First-principles data

Sn4SSeTe2 [R3m], (11-20) biaxial strain, ε = +3.6% / PBEsol (remark: doubtful: the cells may differ in a second way, such as a distortion that only some of them made, so their differences needn't come from the stated change) / calculated band gap: 0.00 eV
PbK2I4 [C2/m] / PBEsol / volume: 42.4 Å^3/atom
AuCuTe2 [P3m1] / HSEsol+SOC / density of states N(E) averaged over approximately EF ± 0.2 eV: 0.516 states/eV per atom / mean magnitude of the group velocity on the Fermi surface: 6.518 10⁵ m/s
SiGe3 [Cmcm] / HSE06 / calculated band gap: 0.93 eV
Fe2LaSi2 [I4/mmm] / CHGNet 0.3.0 (machine-learned potential) (remark: without LO-TO splitting) / highest Γ-point phonon frequency: 295 cm-1
RuLaBaO4 [I4mm] / PBEsol+SOC / density of states N(E) averaged over approximately EF ± 0.2 eV: 0.467 states/eV per atom / maximum local spin moment: 0.359 μB / largest absolute orbital contribution to an atom's magnetic moment: 0.017 μB
Fe2CoPtNi2 [P4mm] / r2SCAN+rVV10 / volume: 11.9 Å^3/atom
Cu2SiSe3 [Cc] / r2SCAN+SOC / formation energy: -0.35 eV per atom
Lu2Ba2O5 [P4/mmm], pressure: 8 GPa / PBEsol / static k value: 45.2
BiSBr [P3m1] / SG4 (remark: doubtful: it includes the strain energy of another functional's geometry) / formation energy: -0.55 eV per atom; vs observed: BiSBr (Pnma): formation enthalpy -168.2 kJ/mol, or -0.5811 eV/atom (powder, 298 K, decomposition pressure measurements)
Nb2TaS2Se4 [P3m1] / r2SCAN (remark: doubtful: it includes the strain energy of another functional's geometry) / formation energy: -1.00 eV per atom
TiGa2CaO6 [R3] / r2SCAN / formation energy: -2.67 eV per atom
c-In2O3, (001) biaxial strain, ε = -1.2% / r2SCAN+D4 / mean clamped-ion dielectric constant: 4.283 / directionally averaged long-wavelength refractive index: 2.070; vs observed: unstrained In2O3 (Ia-3): electronic permittivity 4.08 (single crystal), refractive index 2.043 (single crystal, at 800 nm)
CsRbLi2Zn2O4 [C222] / r2SCAN+D3(BJ)-ATM / volume: 14.4 Å^3/atom
CdS [C2] / PBEsol / calculated band gap: 0.51 eV; vs observed: CdS (hexagonal (greenockite)): band gap 2.42 eV (direct)
Ca4Sr2TeSe5 [C2] / PBEsol / volume: 27.7 Å^3/atom
Ga4InMgS8 [F-43m], -2% [111] uniaxial strain / CHGNet 0.3.0 (machine-learned potential) (remark: without LO-TO splitting) / highest Γ-point phonon frequency: 315 cm-1
TaScSr2O6 [P4/mmm], same cell size and shape as Ba2ScTaO6 / HSE06 / calculated smallest direct gap: 4.619 eV
GaBiO3 [Cm] / mTASK / CBM effective mass: 0.41 m₀
Cs2Ge2BrCl5 [Cm] / r2SCAN+rVV10 / calculated band gap: 2.89 eV
CuMo [Pmmn] / rSCAN / calculated band gap: 0.00 eV
Al2CaSiGeO8 [P3] / r2SCAN+D3(BJ)-ATM / mean clamped-ion dielectric constant: 2.620 / directionally averaged long-wavelength refractive index: 1.619 / birefringence (ne − no): 0.000; vs observed: Al2CaSiGeO8 (phase not stated): refractive index 1.608 (at 589 nm, least principal value)
Pb2MgS2Se [Immm] / HSE06 / calculated band gap: 0.99 eV
AlGa5P6 [P3m1] / GFN1-xTB (tight binding) / volume: 22.3 Å^3/atom
TaBiO4 [Cmc2_1] / PBEsol / static k value: 108.4; vs observed: TaBiO4 (phase not stated): static permittivity 43.5 (ceramic, at microwave frequency)
Ag5Pd [Cmmm], (100) biaxial strain, ε = +2.4% / r2SCAN+D3(BJ)-ATM / volume: 16.8 Å^3/atom
HgCd4SSe4 [R3m], (0001) plane strained biaxially by +1.6%, remaining dimensions unchanged / Stillinger-Weber (force field) (remark: without LO-TO splitting) / highest Γ-point phonon frequency: 348 cm-1
ZnCu2Cl4 [P-42m] / revTPSS / calculated smallest direct gap: 1.378 eV
AlMo2 [P-3m1] / SevenNet-l3i5 (machine-learned potential) (remark: without LO-TO splitting) / highest Γ-point phonon frequency: 274 cm-1
InZnSc2 [Fm-3m] / r2SCAN / density of states N(E) averaged over approximately EF ± 0.2 eV: 0.710 states/eV per atom / mean magnitude of the group velocity on the Fermi surface: 3.048 10⁵ m/s / Drude plasma energy ħω_p averaged over directions: 3.199 eV / ⟨ρλ⟩ (orientational average): 17.12 10⁻¹⁶ Ω m²
Nb2CuSb3 [P-4m2], +1.5% strain along [001], no Poisson relaxation / TM / density of states N(E) averaged over approximately EF ± 0.2 eV: 0.627 states/eV per atom / E_strain: 2.893 meV/atom / uniaxial normal stress (compression negative): 3.483 GPa
ZnTi6As2 [P-62m] / r2SCAN / phonon contribution to the basal-plane electrical resistivity at 300 K: 125.5 μΩ cm / phonon contribution to the c-axis resistivity at 300 K: 28.74 μΩ cm / electron-phonon mass enhancement parameter λ: 0.379 / electron MFP at 300 K: 3.459 nm